With mBJ, we obtain for monoclinic strontium aluminate (SrAl2O4) in P2_1 (-0.5% biaxial strain in the (100) plane) a theoretical minimum direct energy gap of 6.669 eV. Measurements on unstrained SrAl2O4 (P21) find an optical gap of 6.5 eV (onset of fundamental absorption in VUV spectra).

Calculations on rhombohedral SrBi2TiO6 in R3 (at 3 GPa) with HSE06 hybrid DFT yield a theoretical minimum direct energy gap of 4.096 eV and a hole eff. mass (directional harmonic avg.) of 2.450 m₀.

Calculations on rhombohedral Sc3InAlN5 in R3m (+1.5% biaxial strain in the (10-10) plane) with DFT (PBEsol) yield a theoretical minimum direct energy gap of 1.484 eV.

With LDA (VWN), we obtain for trigonal PoAsBr in P3m1 a theoretical minimum direct energy gap of 0.262 eV.